Computed values

- LaFe4Sb12 (Im-3): LDA bulk modulus 107 GPa [experiment: bulk modulus 89 GPa (skutterudite, 298 K, 99% dense)]
- L12 ZrRh3 (Pm-3m): r²SCAN0 polycrystalline shear modulus G 142 GPa, isotropic modulus of elasticity E 358 GPa, Poisson's ratio of a randomly oriented polycrystal 0.262, elastic modulus C11 392 GPa, elastic modulus C12 180 GPa, elastic modulus C13 180 GPa
- Li2MoO4 (R-3): revPBE+D3 ΔEf -2.10 eV per atom [experiment: formation enthalpy -363.36 kcal/mol (298 K)]
- IrS2 (Pnma): r²SCAN, corrected for spin-orbit coupling ΔEf -0.52 eV per atom [experiment: formation enthalpy -138 kJ/mol, or -0.4768 eV/atom]
- Cu3CdTi4O12 (Im-3), on the r2SCAN structure: HSE (remark: on the structure from r²SCAN) electronic contribution to the dielectric constant 6.01
- Zr2Ag (I4/mmm): r²SCAN lattice parameter a 3.258 angstrom, cell parameter along the c axis 12.039 angstrom [experiment: a = 3.246, c = 12.004 Å (diffraction)]
- Ni3TeO6 (R3): rVV10 net magnetic moment μ 0.20 μ_B/atom
- OsTe2 (Pa-3): GGA-PBEsol lattice parameter a 6.392 angstrom [experiment: a = 6.38 Å (C2 (pyrite type), diffraction)]
- magnetite (Fe3O4) (Fd-3m): rVV10 spin magnetic moment of Fe 3.37 μ_B [experiment: ordered moment 3.6 μB (single crystal, for Fe, 298 K, B (octahedral) site, possibly 1.2% Ti, room temperature uncertain)]
- Ruddlesden–Popper Sr3Ti2O7 (I4/mmm): r²SCAN V/N 12.9 Å3/atom [experiment: volume 12.92 Å³/atom (diffraction)]
- c-In2O3: r²SCAN calculated energy band gap 1.66 eV [experiment: band gap 2.6 eV]
- russellite Bi2WO6, based on the r2SCAN crystal structure: QSGW calculated energy band gap 4.43 eV
- CuSCN (Pbca): LDA V/N 15.0 Å3/atom [experiment: volume 16.53 Å³/atom (diffraction)]
- delafossite CoPdO2 (R-3m): PBE+D3 V/N 10.3 Å3/atom
- Cs3As (P6_3cm): HSE06+D3 ΔEf -0.41 eV per atom
- Li2CdGeS4 (Pmn2_1): GGA-PBEsol lattice parameter a 7.712 angstrom, b lattice parameter 6.816 angstrom, cell parameter along the c axis 6.364 angstrom [experiment: a = 7.737, b = 6.85, c = 6.369 Å (single crystal, 295 K, single-crystal X-ray diffraction, on the paper's own axes)]
- YAu2 (I4/mmm): GGA-PBEsol V/N 20.2 Å3/atom
- rock-salt PbSe (Fm-3m): r²SCAN+D3 highest Γ phonon frequency (with NAC) 147 cm⁻¹, Γ-point LO phonon wavenumber 147 cm⁻¹ [experiment: zone-centre LO phonon 133 cm⁻¹ (NaCl type, 300 K)]
- C15 ScIr2 (Fd-3m): r²SCAN+D3 V/N 16.4 Å3/atom [experiment: volume 16.53 Å³/atom (diffraction)]
- CeSn3 (Pm-3m): r²SCAN0 V/N 26.6 Å3/atom [experiment: volume 26.14 Å³/atom (diffraction)]
- dwornikite (NiSO4·H2O): r²SCAN lattice parameter a 6.736 angstrom, b lattice parameter 7.682 angstrom, cell parameter along the c axis 7.388 angstrom, ∠(a, c) 116.92 degrees [experiment: a = 6.829, b = 7.605, c = 7.463 Å (monoclinic kieserite type (alpha), single crystal, 293 K, C2/c setting, single-crystal XRD, on the paper's own axes)]
- B2 HfRu (Pm-3m): optB88-vdW net magnetic moment μ 0.00 μ_B/atom
- Cd12Ge17B8O58 (P-4), based on the r2SCAN crystal structure: PBE0 calculated smallest valence-to-conduction band separation at the same k-point 4.73 eV
- ordered scheelite-type Bi3FeMo2O12: HSE (remark: in its own antiferromagnetic order) net magnetic moment μ 0.00 μ_B/atom
- ScNi (Pm-3m): HSEsol V/N 15.2 Å3/atom [experiment: volume 15.94 Å³/atom (diffraction)]
- rhombohedral perovskite PrAlO3: BEEF-vdW V/N 11.1 Å3/atom [experiment: volume 10.78 Å³/atom (diffraction)]
- Sr(OH)2 (Pnma): rev-vdW-DF2 V/N 11.6 Å3/atom
- AgPd(IO3)3 (P-1): MS2 V/N 15.7 Å3/atom [experiment: volume 15.61 Å³/atom (173 K, diffraction)]
- EuCdGeSe4 (Ama2): revPBE V/N 29.3 Å3/atom
- TiS3 (P21/m): r²SCAN lattice parameter a 5.037 angstrom, b lattice parameter 3.415 angstrom, cell parameter along the c axis 9.045 angstrom, ∠(a, c) 97.43 degrees [experiment: a = 4.968, b = 3.401, c = 8.81 Å (295 K, powder X-ray diffraction, on the paper's own axes)]
- beryllonite (NaBePO4): r²SCAN+D3 ΔEf -2.70 eV per atom
- EuPO4 (P2_1/c): GGA-PBEsol net magnetic moment μ 1.00 μ_B/atom